Computed values

PET-OMat-S (machine-learned potential) gives hafnium orthosilicate (F-43m) a cell volume per atom of 23.3 Å³ per atom. As measured, HfSiO4 (I41/amd) has a volume of 10.73 Å³/atom (diffraction).

PBE gives ordered Na0.5Li0.5C (C2/c) (+1.5% biaxial strain parallel to (001)) a lattice constant a of 6.538 Å, a unit cell dimension b of 6.289 Å, a c lattice constant of 6.033 Å, a mass per unit volume of 1.463 g/cm3, a mean nearest-neighbour (NN) spacing of 1.829 Å and a shortest Li–neighbor distance in the first coordination shell of 2.213 Å.

PBE+D3(BJ) gives platinum diarsenide (Pa-3) a cell volume per atom of 17.9 Å³ per atom. In the lab, PtAs2 (Pa-3) shows a volume of 17.71 Å³/atom (diffraction).

PBEsol gives a sheet of In2Ga2SSe3 (+1.5% biaxial strain in its plane) a mean nearest-neighbour (NN) spacing of 2.473 Å, a thickness t measured between outermost atomic centres of 5.121 Å, a shortest In–neighbor distance in the first coordination shell of 2.567 Å and a longest In–X distance (X = first-shell neighbor) of 2.659 Å.

SevenNet-l3i5 (machine-learned potential) gives Ce2SiGe (Pmn21) a cell volume per atom of 24.0 Å³ per atom.

PET-MAD-S 1.6 (machine-learned potential) predicts that Cd2Hg5Se7 (R3m) has a Voigt–Reuss–Hill shear modulus of 13.10 GPa, an E_Hill of 35.94 GPa, an elastic modulus C11 of 69.57 GPa, an elastic modulus C12 of 38.04 GPa, an elastic modulus C13 of 32.99 GPa and an elastic modulus C33 of 73.07 GPa.

GFN1-xTB (tight binding) gives HfTi3O8 (C222) a calculated lowest direct band-gap energy E_dir of 1.620 eV.

PBEsol gives Ta5TiC6 (C2/m) (+3% biaxial strain in the (001) plane) a DOS near EF (about ±0.4 eV) of 0.327 states/eV per atom, a strain energy of 36.77 meV/atom and a mean in-plane stress (negative in compression) of 17.59 GPa.

RPBE gives Sb2Ti2O7 (Fd-3m) (cell parameters taken from Sb2Sn2O7) (remark: doubtful) a hole effective mass mh* harmonically averaged over directions of 2.216 m_0.

PBE+D3(BJ) predicts that AlB2N3 (P-3m1) has a calculated band gap of 0.00 eV.

PBE gives a sheet of InGaSSe (biaxial in-plane strain ε = -1%) an E_vac − E_CBM of 4.55 eV.

HSE06@PBE predicts that K2TaNbO6 (Pm) (-1.5% biaxial strain in the (001) plane) has a calculated lowest direct band-gap energy E_dir of 4.513 eV.

PET-OMat-S (machine-learned potential) gives Ti2CrN3 (Immm) (+4.5% shear strain between [100] and [010]) a strain energy of 6.521 meV/atom and a σ_shear of 4.966 GPa.

SCAN gives ScBi2FeO6 (R3) (+1.5% strain along the [0001] axis, no transverse cell relaxation) (remark: not the ground state) a total magnetic moment per atom of 0.50 μB/atom.

PET-OMat-S (machine-learned potential) gives wurtzite zinc(II) sulfide (P63mc) (-1.6% biaxial strain parallel to (0001)) a cell volume per atom of 19.8 Å³ per atom. When unstrained ZnS (P63mc) is measured, the volume is 19.81 Å³/atom (diffraction).

PBEsol gives ordered Hf0.5Zr0.5O2 (I41/a) an E_form of -3.59 eV atom⁻¹.